Computed values

RPBE+D3 predicts that CuPt-type InGaP₂ (under an applied pressure of 4.5 GPa) has a cell volume per atom of 22.2 Å3/atom.

MACE-MPA-0 (machine-learned potential) predicts that Cd2 In1 O6 V1 in C2/m has a cell volume per atom of 12.2 Å3/atom.

PET-OMat-S (machine-learned potential) predicts that magnesium ferrite in I4₁/amd (remark: doubtful) has a cell volume per atom of 11.1 Å3/atom. In the lab, MgFe2O4 (P4122) shows a volume of 9.98 Å³/atom (diffraction).

PET-OMat-S (machine-learned potential) predicts that Hf3Nb2N5 in R-3m (+1% uniaxial strain along [1-100]) has a cell volume per atom of 11.4 Å3/atom.

PET-MAD-S 1.6 (machine-learned potential) gives Al3 In2 N1 Sb4 in R3m a cell volume per atom of 27.4 Å3/atom.

PET-OMAD-S (machine-learned potential) predicts that Ag1 B2 C2 In1 in P3̄m1 (under an applied pressure of 3 GPa) has a cell volume per atom of 10.8 Å3/atom.

PW91 gives MgZnO2 in P3m1 (at 8 GPa) a cell volume per atom of 11.6 Å3/atom.

MACE-MPA-0 (machine-learned potential) gives Ag3 Cu1 O2 in R3̄m a cell volume per atom of 17.2 Å3/atom.